Calculated properties

AgGaTe2 (space group I-42d) by OFR2 (remark: without LO-TO splitting) => highest Γ-point phonon frequency 202 cm⁻¹
bowieite (Rh₂S₃), on the r2SCAN structure by HSE06 with spin-orbit coupling => computed minimum direct band gap 1.14 eV [lab value: band gap = 0.8 eV (orthorhombic, thermal gap)]
In₂Te₃ (space group Imm2, No. 44) by HSEsol => computed minimum direct band gap 0.95 eV [lab value: In2Te3 (F-43m): smallest direct gap = 1.14 eV (298 K)]
ZnB₁₂O₁₄(OH)₁₀ (space group P2₁/c, No. 14) by vdW-DF2 => formation energy from the elements -2.04 eV atom⁻¹
K2CrO4 (space group Pnma) by RPBE (remark: it relaxed far from the starting structure) => computed VBM–CBM gap 2.95 eV
Cs₃Sb₂Br₉ (space group P3̄m1, No. 164) by r2SCAN-L => length of lattice vector a 7.936 Å, length of lattice vector c 9.771 Å [lab value: a = 7.902, c = 9.712 Å (layered vacancy-ordered perovskite, 300 K, powder XRD)]
NaB₃O₅ (space group P2₁/c, No. 14) by revTPSS => length of lattice vector a 9.167 Å, unit cell dimension b 11.096 Å, length of lattice vector c 12.164 Å, crystallographic angle β 90.76 °
CrS (space group C2/c, No. 15) by HSE06 (remark: in its own antiferromagnetic order) => net magnetic moment μ 0.00 μB/atom
CsHoZnTe₃ (space group Cmcm, No. 63) by revPBE => average volume per atom 39.5 Å³/atom [lab value: volume = 35.31 Å³/atom (153 K, diffraction)]
1T-PtS₂ (space group P3̄m1, No. 164) by PBE+D3 => average volume per atom 17.3 Å³/atom [lab value: volume = 18.26 Å³/atom (diffraction)]
NbIr (space group P4/mmm, No. 123) by HSE06, corrected for spin-orbit coupling => formation energy from the elements -0.65 eV atom⁻¹
CsDyCdSe3 (space group Cmcm) by PBE => length of lattice vector a 4.299 Å, unit cell dimension b 16.366 Å, length of lattice vector c 11.195 Å [lab value: a = 4.242, b = 15.827, c = 11.083 Å (153 K, diffraction, on the paper's own axes)]
RbBa₂P₅O₁₅ (space group Pc, No. 7) by LDA => formation energy from the elements -2.79 eV atom⁻¹
full-Heusler Pd₂HfIn by PBE0 => formation energy from the elements -0.85 eV atom⁻¹
Re₂Al (space group I4/mmm, No. 139) by rev-vdW-DF2 => length of lattice vector a 2.986 Å, length of lattice vector c 9.622 Å [lab value: a = 2.98, c = 9.58 Å (powder)]
rock-salt ThN (space group Fm-3m) by r2SCAN-L => formation energy from the elements -1.70 eV atom⁻¹ [lab value: formation enthalpy = -379 kJ/mol, or -1.964 eV/atom (298.15 K, derived from the decomposition pressure of Th3N4)]
Ag by LAK => orientation-averaged shear modulus G 20.4 GPa, Young's modulus of a randomly oriented polycrystal 55.6 GPa, Poisson coefficient ν in the isotropic approximation 0.360, elastic stiffness c11 81.3 GPa, elastic stiffness c12 58.8 GPa, elastic stiffness c13 58.8 GPa [lab value: shear modulus = 30.3 GPa (fcc), Young's modulus = 75.8 GPa (fcc), Poisson's ratio = 0.367 (fcc), C11 = 122.2 GPa, C12 = 93.7 GPa (single crystal, 298 K)]
Li₂MoO₃(TeO₃) (space group P2₁/c, No. 14) by BLYP => computed VBM–CBM gap 3.03 eV
skutterudite CeOs₄P₁₂ by HSEsol => computed minimum direct band gap 0.38 eV [lab value: optical gap = 0.3 eV (filled skutterudite, optical)]
spinel ZnCo₂O₄, on the r2SCAN+U structure by LC-ωPBE => computed minimum direct band gap 9.35 eV [lab value: ZnCo2O4 (Fd-3m): band gap = 1.3 eV (film, x-ray photoemission and absorption with optical spectroscopy)]
hemimorphite (Zn₄Si₂O₇(OH)₂·H₂O) by PBEsol => average volume per atom 11.4 Å³/atom [lab value: volume = 11.53 Å³/atom (diffraction)]
Heusler Pd₂ZrAl (space group Fm3̄m, No. 225) by revPBE+D3 => formation energy from the elements -0.81 eV atom⁻¹
MnAl2O4 spinel (space group Fd-3m) by revPBE+D3 (remark: D3 may have made this false) => elastic stiffness c33 257 GPa, elastic stiffness c44 90.3 GPa, elastic stiffness c66 90.3 GPa [lab value: C44 = 124.9 GPa (single crystal, Brillouin scattering)]
orthorhombic Ag2SO4 (space group Fddd) by rVV10 => average volume per atom 14.1 Å³/atom [lab value: volume = 13.40 Å³/atom (diffraction)]